Q: What does LDA give for half-Heusler ZrCoSb?
A: The volume is 17.7 Å³/atom.

Q: What does vdW-DF-C09 give for Ge2In2STe4 (space group R3m)?
A: The volume is 28.0 Å³/atom.

Task: estimate the MACE-MPA-0 (machine-learned potential) result for LiAgClBr (space group P4/mmm) (+2.4% biaxial strain in the (100) plane).
Answer: volume 22.7 Å³/atom

In the lab, ZrN (Fm-3m) shows a volume of 11.99 Å³/atom (diffraction).
Q: What does revPBE give for rock-salt ZrN?
A: The volume is 12.2 Å³/atom.